PBE predicts that YScAlN3 (space group P3m1, No. 156) has a ΔE_f of -1.5 eV atom⁻¹.

SCAN gives LuNi2Si2 (space group I4/mmm, No. 139) a DOS near E_F (about ±0.2 eV) of 0.591 states/eV per atom.

PBEsol gives ordered Na0.5Li2.5As (space group P3m1, No. 156) a theoretical density of 2.466 g cm⁻³, an average distance from each atom to its closest neighbor of 2.601 Å, a unit cell dimension a of 4.430 Å, a c lattice constant of 8.223 Å and an average distance from the As site to its 11 nearest neighbors of 2.778 Å.

PBEsol+D3(BJ) predicts that 2H-aluminum nitride (+0.5% strain applied along the [0001] axis) has a directional harmonic mean hole mass ⟨1/m_h*⟩⁻¹ of 0.647 m₀.

PBE0@PBE predicts that ordered W0.5Mo0.5O3 (space group Pm, No. 6) ((001) biaxial strain, ε = +3.6%) has a computed E_g (direct) of 5.025 eV.

PBEsol gives InGaSTe (space group Pmn21, No. 31) a volume of 25 Å^3/atom.

LAK gives zinc-blende cadmium telluride a B_0 of 36 GPa. Measurements on it find a bulk modulus of 42 GPa (zincblende).

GW (G₀W₀@PBEsol) gives potassium bismuth sulfide (KBiS2) (space group R-3m, No. 166) a computed E_g (direct) of 2.474 eV. In experiments on KBiS2 (alloy, Fm-3m), the band gap is 1.23 eV (diffuse reflectance).

r2SCAN predicts that Pb2RuSnO6 (space group P4/mmm, No. 123) has a spin polarization near the Fermi level of -88.23 %.

PBE+U gives Ca2TiVO6 (space group P-1) a maximum site-projected spin moment of 0.970 Bohr magnetons.

PBE predicts that TiWCN (space group P3m1, No. 156) has a DOS near E_F (about ±0.2 eV) of 0.318 states/eV per atom, a mean magnitude of the group velocity on the Fermi surface of 2.361 10⁵ m/s, a spin polarization near the Fermi level of -12.47 % and a maximum site-projected spin moment of 0.424 Bohr magnetons.

PBEsol gives PtRhCo2 (space group R-3m) a net magnetization of 1.2 μB/atom.

PET-MAD-S 1.6 (machine-learned potential) predicts that Cu3PBi (space group P-6m2, No. 187) has a ΔE_f of 0.2 eV atom⁻¹.

GFN1-xTB (tight binding) gives WMoS4 (space group Pm) (+0.75% biaxial strain in the (001) plane) (remark: doubtful) an electron effective mass of 0.73 m₀.

PET-OMat-S (machine-learned potential) predicts that ordered GaAs0.75Sb0.25 (space group Pmm2, No. 25) has a volume of 25 Å^3/atom.

PBEsol gives Li3Cd (space group Fm-3m, No. 225) (-1.5% strain applied along the [111] axis) a volume of 18 Å^3/atom.

WC predicts that Na2GeO3 (space group Cmc21) (+3% biaxial strain in the (001) plane, other dimensions held) has an electron effective mass of 0.42 m₀.

SevenNet-0 (machine-learned potential) gives VCrMo2N4 (space group P-3m1, No. 164) ((0001) biaxial strain, ε = -2.4%) a volume of 9 Å^3/atom.

PBEsol gives FeMnO2 (space group C2/m, No. 12) a maximum site-projected spin moment of 4.180 Bohr magnetons.

PBE gives SrPbTi2O6 (space group Pmm2, No. 25) (remark: doubtful) a directional harmonic mean hole mass ⟨1/m_h*⟩⁻¹ of 1.451 m₀.

vdW-DF predicts that OsCoNiSi6 (space group P3m1) has a DOS near E_F (about ±0.2 eV) of 0.360 states/eV per atom.

LDA gives Cs2Nb2I3Br3 (space group Amm2, No. 38) ((001) biaxial strain, ε = -0.5%) an E_strain of 0.218 meV/atom and a mean in-plane stress σ_∥ (positive = tensile) of -0.216 GPa.

PBE predicts that KBBF (KBe2BO3F2) (space group R32) (-1.5% biaxial strain in the (0001) plane) has a unit cell dimension a of 4.392 Å, a c lattice constant of 19.81 Å, a theoretical density of 2.318 g cm⁻³, an average distance from each atom to its closest neighbor of 1.607 Å, a shortest center-to-vertex distance in the Be coordination polyhedron of 1.549 Å and a longest Be bond length in the first coordination shell of 1.626 Å. As measured, unstrained KBe2BO3F2 (R32) has a = 4.427, c = 18.744 Å and a density of 2.4 g/cm³ (single crystal).

GW (G₀W₀@PBE) predicts that Sc3Ga2AlN6 (space group P3m1, No. 156) has a computed VBM–CBM gap of 3.5 eV.

LDA gives hexagonal Mg2Ni (space group P6222) a DOS near E_F (about ±0.4 eV) of 0.490 states/eV per atom.

PBE predicts that Pb2TiCrO6 (space group P4/mmm, No. 123) has a volume of 12 Å^3/atom.

MACE-MPA-0 (machine-learned potential) gives MnFePtAl (space group F-43m, No. 216) a longitudinal sound velocity v_l (polycrystalline) of 5.114 km/s, a shear sound speed (polycrystalline) of 2.504 km/s and a Debye temperature from elastic constants of 351.3 K.

PBEsol gives BaPbTi2O6 (space group P4/mmm, No. 123) ((001) biaxial strain, ε = -2.25%) an E_strain of 14.94 meV/atom and a mean in-plane stress σ_∥ (positive = tensile) of -8.878 GPa.

PET-OMat-S (machine-learned potential) predicts that Ta3NbC2N2 (space group P3m1, No. 156) has a volume of 14 Å^3/atom.

PET-OMat-S (machine-learned potential) predicts that ordered In0.4Ga0.6N (space group R3m, No. 160) has a G_Hill of 76.60 GPa, a VRH Young's modulus of 194.4 GPa, a C11 of 254.8 GPa, a C12 of 82.24 GPa, a C13 of 69.50 GPa and a C33 of 312.2 GPa.

LAK gives HfMn6Sn6 (space group P6/mmm, No. 191) a DOS near E_F (about ±0.4 eV) of 0.666 states/eV per atom, a spin polarization near the Fermi level of -36.00 % and a maximum site-projected spin moment of 3.446 Bohr magnetons. When HfMn6Sn6 (P6/mmm) is measured, the ordered moment is 2.18 μB (powder, for Mn, 2 K, neutron diffraction).

PET-MAD-S 1.6 (machine-learned potential) gives AgCuCoSn (space group Pmm2, No. 25) a volume of 15 Å^3/atom.